First-principles data

potassium bismuth disulfide (P-3m1) | HISS | calculated min. direct gap 2.732 eV [measured: KBiS2 (alloy, Fm-3m): band gap 1.23 eV (diffuse reflectance)]
Ra2LuBiO6 (Fm-3m) | PBEsol | V/N 15.8 Å3/atom
La3AuCu2 (P4/mmm) | r2SCAN | calculated band gap 0.00 eV
zinc(II) sulfide (P3m1), sheared by +3.6% between the [0001] and [1-100] axes | r2SCAN (remark: without LO-TO splitting) | highest phonon wavenumber at q = 0 (without LO–TO splitting) 341 1/cm [measured: unstrained ZnS (F-43m): highest zone-centre phonon 278 cm⁻¹ (at 16 K, by Raman scattering)]
SrPbSO6 (P312) | LDA | V/N 12.9 Å3/atom
HgHf2Ti (P4/mmm) | MACE-MPA-0 (machine-learned potential) | V/N 20.6 Å3/atom
Rb2PtO2 (Immm) | r2SCAN | enthalpy of formation -1.15 eV per atom
β-beryllium monoxide | LDA | V/N 7.0 Å3/atom [measured: volume 6.97 Å³/atom (diffraction)]
hexagonal moly disilicide, (10-10) in-plane biaxial strain of -2.4% | PBEsol | lowest zone-centre optic mode frequency (negative when imaginary) 195.6 1/cm
TaGeSi (Cmmm) | HISS+SOC | calculated band gap 0.00 eV [measured: TaGeSi (phase not stated): band gap 0 eV (metallic, no gap)]
La3Te2S (P-3m1), at 2 GPa | r2SCAN | electronic density of states near the Fermi level (within about 0.2 eV) 0.653 states/eV per atom | intraband plasma energy for polarisation parallel to the basal plane 3.644 eV | direction-averaged ρλ 17.76 10⁻¹⁶ Ω m² | ρ0λ within the basal plane 19.50 10⁻¹⁶ Ω m² | product of resistivity and electron mean free path along the c direction 15.07 10⁻¹⁶ Ω m²
wurtzite boron monophosphide (P6_3mc), uniaxial [0001] strain of -1.2% | GFN1-xTB (tight binding) | strain energy 2.255 meV/atom | uniaxial tensile stress (negative in compression) -5.088 GPa